{"compound": "MgSiO₃", "space_group": "No. 12", "method": "PBEsol", "lattice constant a [Å]": 10.69, "lattice constant b [Å]": 2.801, "lattice constant c [Å]": 6.327, "β of the conventional cell [°]": 104.7}
{"compound": "Ge₂Si₃C₃Sn₂", "space_group": "No. 8", "method": "PBEsol", "lattice constant a [Å]": 6.213, "lattice constant b [Å]": 3.587, "lattice constant c [Å]": 15.03}
{"compound": "Ga₅P₂As₂Sb", "space_group": "No. 8", "system": "substitutional Hg impurity at the Ga site (Hg_{Ga}) (next to 3 P and 1 Sb), 1 in 15", "method": "PBE", "lattice constant a [Å]": 7.029, "lattice constant b [Å]": 4.061, "lattice constant c [Å]": 16.94, "mean distance from the doped site to its 4 nearest neighbours [Å]": 2.625, "change in volume per atom [%]": 0.771}
{"compound": "tetragonal Pt₃Al", "space_group": "No. 127", "method": "PBEsol", "lattice constant a [Å]": 5.445, "lattice constant c [Å]": 7.853, "lab value": "a = 5.465, c = 7.804 Å (GaPt3 type, powder XRD with LaB6 standard)"}
{"compound": "GaN", "space_group": "No. 36", "system": "substitutional Sn impurity at the Ga site (Sn_{Ga}), under -1.2% of biaxial strain in the (11-20) plane, 1 in 16", "method": "PBEsol", "lattice constant a [Å]": 3.262, "lattice constant b [Å]": 5.444, "lattice constant c [Å]": 5.121, "mean distance from the doped site to its 4 nearest neighbours [Å]": 2.080, "change in volume per atom [%]": 1.696}
{"compound": "WC-type WN", "system": "substitutional Mn impurity at the W site (Mn_{W}), 1 in 18", "method": "PBE", "lattice constant a [Å]": 2.869, "lattice constant c [Å]": 2.888, "mean distance from the doped site to its 6 nearest neighbours [Å]": 2.242, "change in volume per atom [%]": -0.446}
{"compound": "1T-TiSe2", "space_group": "P-3m1", "method": "PBE+D3(BJ)", "lattice constant a [Å]": 3.483, "lattice constant c [Å]": 5.862, "lab value": "a = 3.527, c = 5.994 Å (1T, normal (high-temperature) phase)"}
{"compound": "K₂CaC₂O₆", "space_group": "No. 12", "method": "r2SCAN", "lattice constant a [Å]": 9.345, "lattice constant b [Å]": 5.396, "lattice constant c [Å]": 6.751}
{"compound": "CaF2-type CoSi₂", "system": "substitutional Ge impurity at the Si site (Ge_{Si}), 1 in 16", "method": "PBE", "lattice constant a [Å]": 5.389, "mean distance from the doped site to its 4 nearest neighbours [Å]": 2.363, "change in volume per atom [%]": 0.967}
{"compound": "Cu₂GaAlO₄", "space_group": "No. 12", "system": "substitutional Sn impurity at the Al site (Sn_{Al}), under +2.4% of biaxial strain in the (10-10) plane, 1 in 4", "method": "PBEsol", "lattice constant a [Å]": 5.121, "lattice constant b [Å]": 2.979, "lattice constant c [Å]": 11.62, "mean distance from the doped site to its 6 nearest neighbours [Å]": 2.100, "change in volume per atom [%]": 3.240}
{"compound": "Au", "space_group": "Fm-3m", "system": "In substituting for Au, 3.7% In", "method": "LDA", "lattice constant a [Å]": 4.053, "mean distance from the doped site to its 12 nearest neighbours [Å]": 2.870, "change in volume per atom [%]": 0.618}
{"compound": "In₂Ga₄N₃As₃", "space_group": "No. 156", "method": "PBE", "lattice constant a [Å]": 3.740, "lattice constant c [Å]": 18.74}